Calculated properties

| Compound | Space group | System | Functional | Remark | Calculated widest gap in the density of states around EF [eV] | Calculated HOMO-LUMO gap [eV] | measured |
|---|---|---|---|---|---|---|---|
| trigonal In3P2As | P3m1, no. 156 | - | HSE06@PBE | - | 0.889 | 0.889 | - |
| tetragonal CdHg3I8 | P-42m, no. 111 | neutral I vacancy (V_I) (next to 2 Hg), 24 atoms per supercell | LDA | - | 0.957 | 0.000 | - |
| cubic zirconium oxysulfide | P2_13, no. 198 | - | PBE0@PBE | - | 4.472 | 4.472 | - |
| monoclinic Pb2WO5 | C2/m, no. 12 | - | r²SCAN | - | 3.358 | 3.358 | band gap 3.9 eV (powder, UV/Vis reflectance absorption edge) |
| triclinic GaAlO3 | P1, no. 1 | neutral Ga on the Al site (Ga_Al) (6-fold site), 30 atoms per supercell | HSE06@PBE | - | 4.670 | 4.670 | GaAlO3 (alloy, R-3c): band gap 6.45 eV (film, XPS energy-loss onset) |
| trigonal HfSiC2 | P3m1, no. 156 | Ga-on-Si substitution (Ga_Si) (site 3 of 3), substitution level 1/9 | MS2 | doubtful: the moment doesn't fit the electron count, so bands are partly filled on this k-mesh | 0.693 | 0.000 | - |
| 2H-SiC | P63mc | B substituting for C, 1 in 24 | revPBE+D3(BJ) | - | 2.070 | 0.000 | undoped SiC (2H, P63mc): band gap 3.2 eV |
| AlAs | I-4m2 | neutral Al vacancy, under -1% of biaxial strain in the (001) plane, 32-atom cell | GGA-PBEsol | - | 1.027 | 0.000 | undoped AlAs (zinc blende, F-43m): band gap 2.2 eV (300 K) |
| wurtzite AlN | P63mc | C substituting for N, 4.17% C | LDA | - | 3.538 | 0.230 | undoped AlN (wurtzite, P63mc): band gap 6.2 eV (300 K, direct) |
| trigonal Mo2SeTe3 | P3m1, no. 156 | Sb-on-Te substitution (Sb_Te) (site 6 of 6), substitution level 1/18 | r²SCAN | doubtful: the moment doesn't fit the electron count, so bands are partly filled on this k-mesh | 0.427 | 0.000 | - |
| rhombohedral ScZnInO4 | R3m, no. 160 | neutral Cu in an interstitial position (Cu_i), 28 atoms per supercell | optB88-vdW | - | 0.545 | 0.000 | - |
| tetragonal Mg6CdZnO8 | P4/mmm, no. 123 | - | GGA-PBEsol | - | 1.269 | 1.269 | - |
| orthorhombic W2S3Se | Pmn2_1, no. 31 | - | r2SCAN+rVV10 | - | 0.983 | 0.983 | - |
| hexagonal magnesium sulphide | P6_3mc, no. 186 | - | HSE06 | - | 4.563 | 4.563 | - |
| rhombohedral copper scandium oxide | - | - | HSE06 | - | 3.699 | 3.699 | optical gap 3.88 eV (3-layer polytype, powder, UV-vis absorption spectra) |
| orthorhombic lithium chloride | Immm, no. 71 | neutral native Cl interstitial (Cl_i), +1.6% biaxial strain in the (110) plane, 32-atom supercell | GGA-PBEsol | - | 4.258 | 0.629 | undoped LiCl (rock salt, Fm-3m): band gap 9.4 eV (mostly low-temperature values) |